Computed values

Task: estimate the DFT (r2SCAN) result for Ir2InB2 (iridium indium boride) (Cmmm).
Answer: volume 12.3 Å³/atom

Task: estimate the r²SCAN+rVV10 result for AlAgSeS (Pmm2).
Answer: volume 22.5 Å³/atom

Task: estimate the DFT (r2SCAN) result for sphalerite (ZnS).
Answer: volume 19.6 Å³/atom
In the lab, ZnS (F-43m) shows a volume of 19.84 Å³/atom (diffraction).

Task: estimate the DFT (r2SCAN) result for Sr2SiO3Cl2 (I4/m).
Answer: volume 18.7 Å³/atom

Q: What does DFT (r2SCAN) give for alpha-ZnCl2?
A: The volume is 25.8 Å³/atom.
Measurements on ZnCl2 (P21/c) find a volume of 25.10 Å³/atom (diffraction).

Task: estimate the r²SCAN+rVV10 result for Zn5Se4S (I-4).
Answer: volume 21.8 Å³/atom

Task: estimate the hybrid DFT (HSE06) result for YMn2O5 (yttrium manganese oxide) (Pbam).
Answer: volume 10.8 Å³/atom

Q: What does PBE0 give for Ba2CuF6 (barium copper fluoride) (Cmce)?
A: The volume is 15.5 Å³/atom.
Experiment gives it a volume of 15.09 Å³/atom (diffraction).

Q: What does DFT (r2SCAN) give for ZrIn3 (I4/mmm)?
A: The volume is 22.4 Å³/atom.

Task: estimate the DFT (r2SCAN) result for Ca2NiGe2 (calcium nickel germanide) (C2/m).
Answer: volume 20.7 Å³/atom

Q: What does hybrid DFT (HSE06) give for Hf2MoO6 (Pbcn)?
A: The volume is 12.0 Å³/atom.

Q: What does DFT (r2SCAN) give for ThCr2Si2-type KNi2Se2 (I4/mmm)?
A: The volume is 20.2 Å³/atom.
When it is measured, the volume is 20.49 Å³/atom (diffraction).

Task: estimate the r²SCAN+rVV10 result for Ru2BeGe (ruthenium beryllium germanide) (P4/mmm).
Answer: volume 12.0 Å³/atom

Task: estimate the DFT (r2SCAN) result for MnFe6Ge6 (P6/mmm).
Answer: volume 13.6 Å³/atom

Q: What does DFT (r2SCAN) give for ScMn2BC (Cmcm)?
A: The volume is 10.9 Å³/atom.

Q: What does DFT (r2SCAN) give for Y2SeS2 (Immm)?
A: The volume is 27.7 Å³/atom.

Task: estimate the r²SCAN+rVV10 result for beta-V2O5.
Answer: volume 11.1 Å³/atom
Experiment gives V2O5 (Pmmn) a volume of 12.65 Å³/atom (diffraction).

Task: estimate the DFT (r2SCAN) result for YPd2Al (P63/mmc).
Answer: volume 18.8 Å³/atom

Q: What does DFT (r2SCAN) give for HgAg2SiS4 (I-42m)?
A: The volume is 22.4 Å³/atom.

Q: What does DFT (r2SCAN) give for Ti5Si2C3 MAX phase?
A: The volume is 12.3 Å³/atom.

Q: What does hybrid DFT (HSE06) give for hexagonal InYO3 (P6_3cm)?
A: The volume is 13.9 Å³/atom.
Experimentally, it has a volume of 13.86 Å³/atom (diffraction).

Q: What does DFT (r2SCAN) give for Ce2PbH2 (cerium lead hydride) (I4/mmm)?
A: The volume is 19.9 Å³/atom.

Q: What does DFT (r2SCAN) give for V4SiSe4S4 (F-43m)?
A: The volume is 19.7 Å³/atom.

Q: What does r²SCAN+U+rVV10 give for CdMn2I6 (cadmium manganese iodide) (P-31m)?
A: The volume is 34.6 Å³/atom.